DFT results

Sb2Te3 (antimony tritelluride), 2D form by hybrid DFT (HSE06) => theoretical lowest direct bandgap 1.195 eV
Al7As6Ga2P3 (Cm, no. 8), -1.5% [100] uniaxial strain by HSE06@PBE => theoretical lowest direct bandgap 2.472 eV
AuPt (R-3m, no. 166), (0001)-plane biaxial strain: +1.6%, cell clamped out of plane by optB88-vdW => density of states within about 0.2 eV of the Fermi energy 0.626 states/eV per atom, average Fermi velocity 5.999 10⁵ m/s
orthorhombic Sb2Se3 (Pnma) by vdW-DF => theoretical lowest direct bandgap 0.998 eV; vs experimental value: smallest direct gap = 1.17 eV (orthorhombic, 298 K)
B1 indium mononitride, same cell size and shape as ZrN by CHGNet 0.3.0 (machine-learned potential) => Voigt–Reuss–Hill shear modulus 41.44 GPa, Hill-averaged Young's modulus 117.0 GPa, C11 281.9 GPa, C12 188.8 GPa, C44 38.36 GPa, polycrystalline Poisson's ratio ν (Hill average) 0.411
zinc-blende SiGe (F-43m), +1.2% biaxial strain in the (110) plane by PBE+rVV10L => minimum optical phonon frequency ω_min at the Γ point (imaginary modes negative) 390.7 cm-1
Ge2O8SiSn (Pm, no. 6), (001) biaxial strain, ε = +0.5% by DFT (PBEsol) => first-shell Ge bond distance (max.) 1.922 Å, lattice strain perpendicular to the (001) planes -0.578 %
simple cubic elemental antimony by DFT (r2SCAN) => average volume per atom 29.5 Å³ per atom; vs experimental value: volume = 31.55 Å³/atom (diffraction)
GaAl5As6 (Cm), +1% uniaxial strain along [100] by DFT (PBE) => average volume per atom 23.8 Å³ per atom
Ba2Fe2OS2F2 (I4/mmm), -1.2% uniaxial strain along [001] by DFT (PBEsol) => average volume per atom 17.2 Å³ per atom; vs experimental value: unstrained Ba2Fe2OS2F2 (I4/mmm): volume = 18.03 Å³/atom (diffraction)
MnNi2S6Sn (Cm, no. 8), (001) biaxial strain, ε = +3% by rev-vdW-DF2 => unit cell dimension a 6.384 Å, b 10.90 Å, length of lattice vector c 5.768 Å, volumetric mass density 4.550 g/cm^3, average nearest-neighbor distance 2.237 Å, shortest bond length from S to its first coordination sphere 2.082 Å
GaN2Y (R-3m, no. 166) by PBE0@PBE => theoretical energy gap 3.36 eV
C2NbSi (P63mc, no. 186), at 10 GPa by DFT (PBEsol) => unit cell dimension a 3.157 Å, length of lattice vector c 10.78 Å, volumetric mass density 5.175 g/cm^3, average nearest-neighbor distance 1.923 Å, shortest bond length from Nb to its first coordination sphere 2.014 Å, first-shell Nb bond distance (max.) 2.150 Å
MgLi (Pm-3m), on the lattice of MgAg by PET-OMAD-S (machine-learned potential) => v_L (polycrystal) 6.675 km/s, transverse wave speed c_T in a polycrystalline solid 3.767 km/s, Debye temperature derived from elastic moduli 479.1 K
Co2NbRu (Pmm2, no. 25), -0.5% [100] uniaxial strain by DFT (PBE) => density of states within about 0.4 eV of the Fermi energy 1.141 states/eV per atom, E_strain 0.196 meV/atom, uniaxial tensile stress (negative in compression) -0.922 GPa
Al2LuO6Y (P4/mmm, no. 123) by AM05 => average volume per atom 9.9 Å³ per atom
N7Nb2Ti5 (C2/m, no. 12), C2/m chemical order, 33% hetero-pairs by DFT (PBE) => average volume per atom 9.9 Å³ per atom
O6Pb2SiTi (Fm-3m, no. 225) by DFT (PBE) => average volume per atom 11.5 Å³ per atom
Co3GePtSi3 (R3, no. 146), (11-20) biaxial strain, ε = +0.75% by PET-OMat-S (machine-learned potential) => average volume per atom 12.3 Å³ per atom
α-bismuth iron oxide, (0001) biaxial strain, ε = +3.6% by WC => total magnetic moment per atom 0.00 μB per atom; vs experimental value: BiFeO3 (perovskite): saturation moment per atom = 0.01 μB (in a saturating field, 5 K, weak ferromagnetism of canted antiferromagnet, epitaxial film, SQUID magnetometry)
BGaP2 (R3m, no. 160), (0001) biaxial strain, ε = -1.6% by PET-OMat-S (machine-learned potential) => E_strain 5.692 meV/atom, average of the two in-plane principal stresses (tension taken as positive) -3.591 GPa
Fe6NiPt (P4/mmm, no. 123) by DFT (PBEsol) (remark: doubtful) => length of lattice vector c 6.165 Å
AlAs4GaIn2 (Pmm2, no. 25), [100], [001] shear strain component = +1.2% by DFT (PBE) => average nearest-neighbor distance 2.541 Å, shortest bond length from Ga to its first coordination sphere 2.515 Å, first-shell Ga bond distance (max.) 2.529 Å
Al2InN3 (Cmc21, no. 36) by DFT (r2SCAN) => m_e* 0.26 m_0